Simulation summary

* C10H6F6N2O2 (space group P-1), at 2 GPa: r²SCAN+D3(BJ) average volume per atom 8.9 Å³/atom; vs experimental value: C10H6F6N2O2 (P-1) at ambient pressure: volume = 10.64 Å³/atom (294 K, diffraction)
* trigonal Fr3HF2 (space group #164): PET-MAD-S 1.6+D3(BJ) (machine-learned potential) E_f -1.87 eV per atom
* W3Mo4 (space group Fmm2), at 6 GPa: r²SCAN density of states within about 0.2 eV of the Fermi energy 0.518 states/eV per atom
* tetragonal Co3NiCu2 (space group #99): SCAN+rVV10 density of states within about 0.2 eV of the Fermi energy 0.623 states/eV per atom, degree of spin polarisation around E_F -54.58 %, largest on-site spin moment 1.891 Bohr magnetons
* trigonal GeC (space group #156): WC (remark: doubtful: it includes the strain energy of another functional's geometry) E_f 0.81 eV per atom
* ZrP2O6H2 (space group P-3m1), -1.6% biaxial strain in the (0001) plane: HSE06+BSE electron–hole binding energy of the lowest direct excitonic state 1.235 eV, energy of the lowest optically active exciton 5.570 eV, n at 589 nm including e–h interaction 1.813
* 1T-HfSe2 (space group #164), uniaxial [0001] strain of +3%: r²SCAN+D3(BJ) calculated direct gap E_g,dir 1.788 eV; vs experimental value: unstrained HfSe2 (1T, P-3m1): smallest direct gap = 2.02 eV (reflectivity)
* ScGa3C3 (space group P63/mmc): r²SCAN+rVV10 average volume per atom 12.0 Å³/atom